How well do first-principles methods describe DyPtSi (Pnma)?

### Volume
| source | value | notes |
|---|---|---|
| DFT (r2SCAN) | 18.5 Å³/atom | calculated |
| measured | 18.26 Å³/atom | diffraction |